With PET-MAD-S 1.6+D3(BJ) (machine-learned potential), we obtain for monoclinic ZnSnAsP in Cc a volume of 23.5 Å³/atom.
With DFT (PBE), we obtain for a trigonal Ti3NbAl2C2(11-20) slab in P3m1 (6.1 Å film) a surface energy of 2.44 J/m2.
Calculations on Mo substituting for Fe in FeB4 in Pnnm (1 in 8) with MACE-MPA-0 (machine-learned potential) yield a substitution energy of 0.62 eV.
With DFT (PBE), we obtain for tetragonal CuPt in P4/mmm (remark: doubtful) a density of states within about 0.4 eV of the Fermi level of 0.822 states/eV per atom.
With SevenNet-0 (machine-learned potential), we obtain for orthorhombic ScBi3O4Se2 in Amm2 a formation energy of -1.48 eV/atom.
Calculations on a tetragonal In2GaP3(100) slab in I-4m2 (4.0 Å film) with PBE+D3(BJ) yield an ionization potential of 5.33 eV.
Calculations on a rhombohedral InGaSbBi(11-20) slab in R3m (6.8 Å film) with DFT (PBEsol) yield a work function of 4.43 eV.
Calculations on a tetragonal Y2Pd2Pb(100) slab in P4/mbm (3.9 Å film) with PET-OMat-S (machine-learned potential) yield a surface energy of 1.10 J/m2.
Experiment gives SnO2 (rutile, P42/mnm) a band gap of 3.8 eV (powder, UV-vis-NIR diffuse reflectance). With HSE03, we obtain for trigonal SnO2 (tin(IV) oxide) in P3121 a calculated band gap of 3.21 eV.
Calculations on monoclinic ordered K0.25Rb0.75TaO3 in Cm with SevenNet-l3i5 (machine-learned potential) yield a bulk modulus of 63 GPa.
Calculations on tungsten on the vanadium site in rutile vanadium(IV) oxide (1 in 8) with DFT (PBE) yield a lattice constant a of 4.614 Å, a lattice constant c of 2.887 Å, a mean distance from the doped site to its 6 nearest neighbours of 1.933 Å and a change in volume per atom of 3.117 %.
With r²SCAN+D3(BJ), we obtain for tetragonal ordered Mo0.75W0.25S3 in P4 a formation energy of -0.50 eV/atom.
Calculations on the (100) surface of Ag2GeS3 in Cmc21 (11.7 Å film) with DFT (PBEsol) yield a mean distance to the nearest neighbour of 2.291 Å, a distance between the film's outermost nuclei of 9.644 Å and a shortest distance between two atoms of 2.176 Å.
Calculations on trigonal SnGe2Se3 in P3m1 with SevenNet-l3i5 (machine-learned potential) yield a formation energy of -0.29 eV/atom.
With DFT (PBEsol), we obtain for a (010)-oriented slab of MgIn2 (about 9 Å thick ({001} on the underlying tetragonal axes), with Cd for the outermost In) a density of states within about 0.2 eV of the Fermi level of 0.603 states/eV per atom.
With PBE+D4, we obtain for an orthorhombic CdAs(001) slab in Pbca (8.2 Å film) an electron affinity of 3.76 eV.